DFT results

crystal & space group & system & functional & remark & calculated band gap [eV] & measured \\
\hline
tetragonal CaIn$_2$Te$_4$ & I422 & - & r²SCAN+rVV10 & - & 1.00 & - \\
UPdGa5 & P4/mmm & - & r²SCAN & - & 0.00 & - \\
KAg3O2 & R-3m & - & r²SCAN & - & 1.53 & - \\
Y4CuFe2O12 & P-1 & - & r²SCAN+U & - & 0.38 & - \\
orthorhombic Cs$_2$Au$_2$SnS$_4$ & Fddd & - & HSEsol & - & 3.06 & - \\
orthorhombic LuAu$_3$ & Pmmn & - & r²SCAN & - & 0.00 & - \\
trigonal Cs$_5$H$_{23}$ & P3 & start: HSE06 & GW (G0W0 from HSE06) & - & 5.45 & - \\
tetragonal CaIr$_3$Sn$_4$ & P4/mmm & spin-unpolarized & r²SCAN & - & 0.00 & - \\
monoclinic VMoO$_4$F$_2$ & P2$_1$/m & - & r²SCAN+rVV10 & - & 0.00 & - \\
tetragonal NaLiF$_2$ & I4$_1$/amd & - & r²SCAN & - & 8.28 & - \\
tetragonal Ra$_2$SrUO$_6$ & I4/m & - & TASK & - & 2.76 & - \\
tetragonal Cu$_3$VO$_4$ & I$\bar{4}$2m & - & DD-RSH-CAM with spin-orbit coupling & - & 2.37 & optical gap = 1.17 eV (roughly, at an unstated temperature, by diffuse reflectance, on a powder) \\
hexagonal RbCd(CO$_3$)F & P$\bar{6}$c2 & - & HSE06 & - & 5.00 & band gap = 5.35 eV (optical absorption edge) \\
monoclinic Tm$_2$NiSiO$_6$ & P2$_1$/c & - & PBE & 4f levels left out & 1.54 & - \\
trigonal Al$_2$HfS$_4$ & P$\bar{3}$m1 & - & HSE06 & - & 1.40 & - \\
Ca3SbN & Pm-3m & - & HSE06 & - & 1.09 & - \\
tetragonal MnRhH$_2$ & P4/mmm & - & r²SCAN & - & 0.00 & - \\
monoclinic CsNaV$_2$O$_6$ & C2/c & - & HSE06 & - & 4.80 & - \\
tetragonal BeAl$_2$S$_4$ & I$\bar{4}$ & - & HSE06 & - & 3.90 & - \\
rhombohedral Li$_3$LuO$_3$ & R$\bar{3}$ & - & HSEsol & - & 6.29 & - \\
rhombohedral Ni$_4$CuAl$_3$ & R$\bar{3}$m & - & r²SCAN & - & 0.00 & - \\
ScTiGe & I4/mmm & no spin & r²SCAN & - & 0.00 & - \\
cubic Ti$_2$NbMo & F$\bar{4}$3m & - & PBE & - & 0.00 & - \\
tetragonal Cs$_2$HgZnF$_6$ & P4/mmm & - & HSE06 & - & 3.36 & - \\
triclinic ReSeS & P$\bar{1}$ & - & HSE06 & - & 1.75 & ReSeS (alloy, P-1): optical gap = 1.39 eV (exciton peak in optical absorption) \\
BaSc2Se4 & Cmcm & - & HSE06 & - & 1.40 & - \\
rhombohedral FrRbI$_2$ & R$\bar{3}$m & - & HSE06 & - & 4.69 & - \\
tetragonal BiCuOS & P4/nmm & - & HSE06 & - & 1.49 & band gap = 1.07 eV (powder, infrared diffuse reflectance) \\
orthorhombic BaPdSb & Pnma & spin-unpolarized & r²SCAN & - & 0.00 & - \\
Ca2HfTe4 & Cmmm & - & HSE06 & - & 1.13 & - \\
tetragonal Ba$_2$PtO$_2$ & I4/mmm & - & DD-r²SCANH with spin-orbit coupling & - & 1.65 & - \\
rhombohedral BaCa(CO$_3$)$_2$ & R$\bar{3}$c & - & PBE0 & - & 7.43 & - \\